DFT results

Q: What does HSEsol give for orthorhombic TiTl₂O₃ (Cmc2₁, No. 36)?
A: The computed lowest direct bandgap is 3.14 eV, the computed band gap including spin-orbit coupling is 2.52 eV, the density is 8.30 g/cm3 and the formation energy with respect to competing phases is 88 meV atom⁻¹.

Task: estimate the DFT-HSE06 result for CuHfRuNb7O21 (P1).
Answer: computed lowest direct bandgap 2.12 eV

Q: What does DFT-r2SCAN give for tetragonal K₂Ba₁₀SbB₆O₁₈I (I4/mcm, No. 140)?
A: The computed lowest direct bandgap is 1.07 eV and the computed band gap including spin-orbit coupling is 1.05 eV.

Q: What does DFT-HSE06 give for Li2Si2O5 (Pbcm)?
A: The computed lowest direct bandgap is 7.25 eV.

Task: estimate the DFT-HSE06 result for orthorhombic ordered Ga₀.₂Al₀.₈P (Cmc2₁, No. 36).
Answer: computed lowest direct bandgap 2.88 eV and computed band gap including spin-orbit coupling 2.51 eV

Q: What does DFT-HSE06 give for monoclinic ordered Ga₀.₇₅Al₀.₂₅N (Cm, No. 8)?
A: The computed lowest direct bandgap is 3.71 eV and the computed band gap including spin-orbit coupling is 3.70 eV.
When Ga0.75Al0.25N (alloy, P63mc) is measured, the band gap is 3.95 eV (film, 106 nm, 300 K, spectroscopic ellipsometry).

Task: estimate the DFT-HSE06 result for monoclinic ordered Ge₀.₁₂₅Si₀.₈₇₅ (P2₁, No. 4).
Answer: computed lowest direct bandgap 1.66 eV and computed band gap including spin-orbit coupling 1.47 eV

Task: estimate the DFT-HSE06 result for orthorhombic zinc antimonite (Pbcn, No. 60).
Answer: computed lowest direct bandgap 3.46 eV

Q: What does DFT-HSE06 give for monoclinic In₂GeTe₆ (C2/c, No. 15)?
A: The computed lowest direct bandgap is 1.38 eV.

Q: What does DFT-r2SCAN give for monoclinic Rb₅Mn₂O₁₂ (P2₁/m, No. 11)?
A: The computed lowest direct bandgap is 0.34 eV.

Task: estimate the HSEsol result for Hf2N2Te (Immm).
Answer: computed lowest direct bandgap 1.56 eV, computed band gap including spin-orbit coupling 1.45 eV, density 9.10 g/cm3 and formation energy with respect to competing phases 17 meV atom⁻¹

Task: estimate the DFT-HSE06 result for trigonal Ba₉Sb₂Te₆ (P-31m, No. 162).
Answer: computed lowest direct bandgap 1.58 eV and computed band gap including spin-orbit coupling 1.25 eV

Task: estimate the DFT-HSE06 result for triclinic BiSbF₇ (P1, No. 1).
Answer: computed lowest direct bandgap 5.18 eV, computed band gap including spin-orbit coupling 4.74 eV, density 4.67 g/cm3 and formation energy with respect to competing phases 26 meV atom⁻¹

Task: estimate the HSEsol result for cubic tantalum(V) oxide (Fm-3m, No. 225).
Answer: computed lowest direct bandgap 4.77 eV, computed band gap including spin-orbit coupling 4.69 eV, density 6.65 g/cm3 and formation energy with respect to competing phases 19 meV atom⁻¹
Experiment gives Ta2O5 (Amm2) a band gap of 4.0 eV (powder, diffuse reflectance). Experiment gives Ta2O5 (orthorhombic) a density of 8.27 g/cm³. Experiment gives Ta2O5 (phase not stated) a band gap of 4.0 eV.

Q: What does DFT-HSE06 give for monoclinic TlCoO₄H₂ (Cm, No. 8)?
A: The computed lowest direct bandgap is 2.58 eV.

Task: estimate the r²SCAN0 result for K2NiF4-type ZrSr₂O₄.
Answer: computed lowest direct bandgap 6.16 eV, density 5.14 g/cm3 and formation energy with respect to competing phases 34 meV atom⁻¹

Task: estimate the DFT-HSE06 result for rhombohedral Ge₃₁As₁₂ (R32, No. 155).
Answer: computed lowest direct bandgap 1.57 eV and computed band gap including spin-orbit coupling 1.57 eV

Q: What does r²SCAN+U give for triclinic MnFe₂HfSbP₆O₂₄ (P1, No. 1)?
A: The computed lowest direct bandgap is 0.82 eV and the computed band gap including spin-orbit coupling is 0.82 eV.

Q: What does DFT-HSE06 give for rhombohedral Sr₂PI (R-3m, No. 166)?
A: The computed lowest direct bandgap is 2.44 eV.

Q: What does DFT-HSE06 give for monoclinic SrBON (P2₁/c, No. 14)?
A: The computed lowest direct bandgap is 4.81 eV.

Task: estimate the r²SCAN+U+rVV10 result for Ca2CuO2I2 (P4/mnc).
Answer: computed lowest direct bandgap 1.25 eV

Task: estimate the r²SCAN+U result for spinel sodium wolframate.
Answer: computed lowest direct bandgap 5.74 eV and computed band gap including spin-orbit coupling 5.73 eV

Task: estimate the DFT-HSE06 result for cubic NbAg₃Se₂S₂ (F-43m, No. 216).
Answer: computed lowest direct bandgap 2.49 eV, computed band gap including spin-orbit coupling 2.36 eV, density 4.45 g/cm3 and formation energy with respect to competing phases 0 meV atom⁻¹

Q: What does DFT-r2SCAN give for cubic Ga₃Bi₂Ac₃O₁₂ (Ia-3d, No. 230)?
A: The computed lowest direct bandgap is 2.58 eV.